Calculated properties

calcium ruthenium trioxide (Pnma) by r2SCAN → volume 11.3 Å³ per atom; vs measured: volume 11.29 Å³/atom (diffraction)
Fe3Co3Pt2Ni2 (P4mm), (110) surface, 5.9 Å film by EAM (force field) → surface energy γ 2.06 J/m^2
AgCoRuNb (Pmmm), Au on the Co site (AuCo), on 1 of 8 sublattice sites by PBEsol+DMFT → largest screened d-shell local moment in the paramagnetic phase 0.781 μ_B, largest instantaneous d-shell magnetic moment 1.738 μ_B
ZnSc₂La (P4/mmm), Zr on the Sc site (ZrSc), on 1 of 16 sublattice sites by PET-OMat-S (machine-learned potential) → ΔE_sub 0.29 eV
InCu₅ (P6̄2m), (101̄0)-oriented surface, 7.9 Å slab by r2SCAN+D3(BJ)-ATM → workfunction 4.52 eV
AlHf₂Si₂ (Immm), (100)-oriented surface, 7.7 Å slab by LDA → workfunction 4.50 eV
AlTi₂HfN (Cmcm), neutral vacant Hf site (VHf), supercell of 30 atoms by PBEsol → D(E) averaged from about 0.4 eV below to about 0.4 eV above E_F 0.667 states/eV per atom
Ni₂LaSbN (Cmcm), (100)-oriented surface, 7.5 Å slab by BLYP → surface energy γ 0.89 J/m^2